DFT results

Crystal, Symmetry, Case, measured, Functional, Remark, Result
TaAu2, P6/mmm, -, -, optB86b-vdW, -, volume 17.2 Å³/atom
In2F3, C2/m, -, -, HSE06 hybrid DFT, -, shortest F nearest-neighbour distance 2.169 Å; longest F bond length in the first coordination shell 2.897 Å
Pd2Pt6In, Imm2, +2.25% biaxial strain in the (100) plane, -, optB88-vdW, -, density of states within about 0.2 eV of the Fermi energy 1.015 states/eV per atom
CsBe4As3, P4/mmm, -3% uniaxial strain along [001], -, PBEsol+D3, -, computed electronic band gap 0.49 eV
Sn2VSe4Te2, P3m1, -, -, LAK, doubtful: it includes the strain energy of another functional's geometry, enthalpy of formation -0.07 eV/atom
NaScO2, R-3m, -, -, r2SCAN+D3(BJ), -, m_e* 0.52 m₀
ordered HfPtZn0.75Cd0.25, P-1, +2.4% biaxial strain in the (010) plane, -, GGA-PBEsol, -, computed electronic band gap 0.00 eV
1:2 ordered perovskite barium cobalt tantalate, -, -, -, GGA-PBEsol, -, enthalpy of formation -2.84 eV/atom
HfTiS2Se2, P2/m, -, -, DFT-LDA, doubtful: it includes the strain energy of another functional's geometry, enthalpy of formation -1.39 eV/atom
Co3Pt2Cu, C2/m, -, -, GGA-PBEsol, -, enthalpy of formation -0.04 eV/atom
caesium auride (CsAu), Pm-3m, at 4 GPa, -, GGA-PBEsol, doubtful, static k value 9.9
Ti2Fe7, Fmmm, -, -, r2SCAN meta-GGA, doubtful, enthalpy of formation -0.10 eV/atom
Co, P4132, -1.2% biaxial strain in the (001) plane, "unstrained Co (α, hcp, P63/mmc): density = 8.9 g/cm³ (293 K)", GGA-PBEsol, -, density ρ 9.339 g/cm³; mean NN distance 2.321 Å; shortest Co nearest-neighbour distance 2.243 Å; longest Co bond length in the first coordination shell 2.589 Å; strain perpendicular to the (001) plane 1.266 %
cubic Mn3B7O13Br, -, spins up-up-down, -, GGA-PBEsol, -, largest local spin magnetic moment μ_spin 4.061 μ_B; ΔE vs. the calculation with initially parallel spins -2.133 meV per Mn atom
Co2Pd3, C2/m, -, -, AM05, -, computed electronic band gap 0.00 eV
RbKMoCl4Br2, C2, -, -, HISS, -, computed electronic band gap 2.17 eV
AuInGeSe4, I-4, on the lattice of AgInGeSe4, -, HSE06 hybrid DFT, -, m_e* 0.14 m₀
Zr2OsSi2, C2/m, -, -, HSE03, -, volume 16.9 Å³/atom
RuCo7, P-6m2, -, -, r2SCAN meta-GGA, -, density of states within about 0.2 eV of the Fermi energy 0.852 states/eV per atom; spin polarization near E_F -60.62 %; largest local spin magnetic moment μ_spin 1.928 μ_B
CFN, Imm2, -, -, rVV10, -, hole eff. mass (directional harmonic avg.) 3.662 m₀
C3H6N8, P-1, -, "volume = 8.57 Å³/atom (150 K, diffraction)", rVV10, doubtful: the cell isn't fully relaxed, volume 8.5 Å³/atom
TiFe2Sn, P4/mmm, -, -, rVV10, -, enthalpy of formation -0.15 eV/atom
Mg2ScNbO6, Fm-3m, -, -, SevenNet-l3i5 (machine-learned potential), -, lowest Γ-point phonon frequency excluding acoustic modes (imaginary reported as negative) -296.0 cm⁻¹
Cu2InBi, Pmm2, -, -, r2SCAN meta-GGA, -, volume 20.1 Å³/atom